Computed values

Q: What does PBEsol+D3 give for lonsdaleite (C) (P6_3/mmc, hexagonal)?
A: The atomic volume is 5.6 Å3/atom.
As measured, it has a volume of 5.56 Å³/atom (diffraction).

Q: What does PBE give for AlGaIn6N8 (Pm, monoclinic) (ε_biax = -1% in the (001) plane)?
A: The atomic volume is 14.6 Å3/atom.